DFT results

DFT (PBEsol) run on MgWO4 [I41/amd], (110) surface, 7.1 Å film finished: theoretical min. direct gap = 3.814 eV [experiment: MgWO4 (P2/c): optical gap = 4.17 eV (at an unstated temperature, by ultraviolet–visible spectroscopy, on a sample made by solid-state reaction)]
DFT-LDA run on BiSbS3 [R3m], sheet, 1 layer (remark: doubtful) finished: E_vac − E_CBM = 5.51 eV
HSE03 run on LiOH, neutral O vacancy in a sheet, 24-atom cell finished: theoretical largest energy gap near the Fermi level = 4.083 eV, theoretical E_gap (HOMO-LUMO) = 4.083 eV
DFT (PBEsol) run on rhombohedral RhCo(10-10) surface [R-3m, rhombohedral], 4.6 Å film finished: N(E) within ~0.2 eV of EF = 1.557 states/eV per atom, spin polarization P close to the Fermi level = -27.27 %, largest local magnetic moment (spin contribution) = 2.053 μB
PBE+D3 run on trigonal Ga2AlSb3 [P3m1, trigonal], neutral antisite Ga on the Sb sublattice (site 1 of 6), 36-atom cell (remark: doubtful: the moment doesn't fit the electron count, so bands are partly filled on this k-mesh) finished: total spin moment ms of the cell = 0.624 μB, largest local magnetic moment (spin contribution) = 0.107 μB
DFT (PBE) run on hexagonal close-packed iridium(10-10) surface, 9.5 Å film finished: WF = 5.54 eV [experiment: Ir (Fm-3m): work function = 5.67 eV (one particular crystal face)]
r2SCAN+SOC run on monoclinic titanium orthosilicate (TiSiO4) [C2, monoclinic] finished: polycrystalline shear modulus in the Voigt-Reuss-Hill approximation = 16.12 GPa, VRH Young's modulus = 34.69 GPa, Poisson's ratio νH in the Hill approximation = 0.076, polycrystalline longitudinal elastic wave velocity vl = 3.984 km/s, shear sound speed (polycrystalline) = 2.698 km/s, Debye temperature from elastic constants = 337.6 K
HSE06+D3(BJ) run on hexagonal barium diiodide, Se at the I position (4-fold site), 16.7% Se finished: theoretical largest energy gap near the Fermi level = 1.874 eV, theoretical E_gap (HOMO-LUMO) = 1.466 eV, total spin moment ms of the cell = 1 μB, largest local magnetic moment (spin contribution) = 0.394 μB
DFT (PBEsol) run on orthorhombic MgCd4SSe4(100) surface [Imm2, orthorhombic], 6.4 Å film finished: γ_surf = 0.42 J/m²
DFT (PBE) run on tetragonal Ti2AuCuSi4 [P-4m2, tetragonal], Ta at the Ti position, 1 in 8 (remark: doubtful: it includes the strain energy of another functional's geometry) finished: substitution energy E_sub = 0.27 eV
BLYP run on rhombohedral ordered Sc0.5Al0.5N(11-20) surface [R-3m, rhombohedral], 9.1 Å film finished: theoretical min. direct gap = 1.358 eV
GLLB-SC run on monoclinic W2MoS5Se [Cm, monoclinic], nanosheet, 1 layer finished: conduction-band effective mass = 0.37 m_0
DFT (PBE) run on wulfenite (PbMoO4) [I41/a], (001) surface, 12.0 Å film finished: ionization potential (IP) = 6.80 eV
DFT (PBE) run on monoclinic SbNbS4 [P2/m, monoclinic] (remark: doubtful: it includes the strain energy of another functional's geometry) finished: ΔEf = -0.55 eV per atom
DFT (PBE) run on trigonal AlGa5As6 [P31m, trigonal] finished: volume = 23.7 Å³/atom
r2SCAN meta-GGA run on tetragonal hafnium(III) nitride (HfN) [I4/mmm, tetragonal], neutral vacancy on the N sublattice, under +0.75% of biaxial strain in the (001) plane, 32-atom cell, N-rich finished: energy of formation = 3.23 eV